Calculated properties

Task: estimate the PET-OMat-S (machine-learned potential) result for LiPd4AgAl2 (No. 166).
Answer: formation energy -0.67 eV/atom

Task: estimate the MACE-MPA-0 (machine-learned potential) result for ordered TiSi0.75Ge0.25 (No. 69).
Answer: shear modulus (Hill average) 42.45 GPa, Young's modulus (Hill average) 113.8 GPa, Poisson's ratio (Hill average) 0.340, longitudinal speed of sound in a polycrystal 6.010 km/s, transverse speed of sound in a polycrystal 2.958 km/s and elastic Debye temperature 401.8 K

Q: What does PET-OMat-S+D3(BJ) (machine-learned potential) give for ordered AlP0.2As0.8 (No. 82) (-3% biaxial strain parallel to (001))?
A: The volume is 21.5 Å³/atom.

As measured, Ag (Fm-3m) has a volume of 17.05 Å³/atom (293 K, diffraction).
Q: What does DFT (PBE) give for silver?
A: The volume is 17.8 Å³/atom.

Task: estimate the DFT (PBE) result for Cr3NiB2C (No. 63).
Answer: lattice constant a 3.038 Å, lattice constant b 7.824 Å and lattice constant c 10.05 Å

Q: What does DFT (PBE) give for CaCu2O2 (I41/amd) (+2% biaxial strain in the (001) plane, other dimensions held) (remark: doubtful)?
A: The mean in-plane stress, positive in tension is 2.550 GPa.

Q: What does r2SCAN+rVV10 give for ordered MoS0.5Se0.5Te (No. 8) (remark: doubtful: it includes the strain energy of another functional's geometry)?
A: The formation energy is -0.56 eV/atom.

Task: estimate the DFT-LDA result for KMgSb (P4/nmm) (-1.5% biaxial strain in the (001) plane).
Answer: static dielectric constant 11.9

Q: What does r2SCAN meta-GGA give for Cr2Sb2Al2O9 (No. 55)?
A: The net magnetic moment is 0.00 μB/atom.

Q: What does MACE-MPA-0 (machine-learned potential) give for ZrTa7C8 (I4/mmm)?
A: The formation energy is -0.69 eV/atom.

Task: estimate the DFT (PBEsol) result for Mg5HgSTe2Se3 (No. 8).
Answer: lattice constant a 15.83 Å, lattice constant b 4.315 Å, lattice constant c 10.22 Å, density 4.170 g/cm³, mean distance to the nearest neighbour 2.583 Å and β of the conventional cell 105.2 °

Q: What does HSE06@PBE give for Sr2SO5 (No. 12)?
A: The calculated smallest direct gap is 4.750 eV.

Q: What does rev-vdW-DF2 give for PbCdSSe (No. 160) (-1.5% biaxial strain parallel to (0001))?
A: The mean electron effective mass is 0.21 m_e.

Task: estimate the rigid-ion Morse (force field) result for ordered MgGe0.5Si0.5O3 (No. 146) (+1% biaxial strain parallel to (0001)).
Answer: energy relative to the unstrained cell 2.879 meV/atom and mean in-plane stress, positive in tension 4.732 GPa

Task: estimate the PET-OMat-S (machine-learned potential) result for Cs2AgGaCl6 (No. 123).
Answer: volume 29.3 Å³/atom

Task: estimate the r2SCAN meta-GGA result for a sheet of Pb2SeS.
Answer: ionization energy 4.38 eV

Task: estimate the revTPSS result for PdAg2Sn (Fm-3m).
Answer: volume 17.3 Å³/atom

Q: What does DFT-LDA give for In3Ga2AlP6 (No. 8) (+0.75% biaxial strain parallel to (001))?
A: The hole mass (harmonic mean over directions) is 0.200 m_e, the energy relative to the unstrained cell is 0.896 meV/atom and the mean in-plane stress, positive in tension is 0.896 GPa.

Experiment gives Cd0.2Zn0.8Se (alloy, zincblende, F-43m) a band gap of 2.37 eV (film, 300 K, spectroscopic ellipsometry).
Task: estimate the PBE+D3(BJ) result for CdZn4Se5 (I-4m2).
Answer: calculated band gap 0.94 eV

Q: What does WC give for ScGaAl2O6 (No. 146) (remark: doubtful: it includes the strain energy of another functional's geometry)?
A: The formation energy is -2.89 eV/atom.

Task: estimate the DFT (PBEsol) result for Cd5ZnS6 (No. 146).
Answer: volume 23.8 Å³/atom

Task: estimate the DFT-LDA result for MnZnSb2O7 (No. 5) (+0.8% [010] uniaxial strain).
Answer: net magnetic moment 0.45 μB/atom

Q: What does rigid-ion Morse (force field) give for barium orthogermanate (No. 62)?
A: The volume is 17.5 Å³/atom.

Task: estimate the DFT (PBEsol) result for ordered Ta0.2Nb0.8N (No. 166) (at 4 GPa).
Answer: volume 10.4 Å³/atom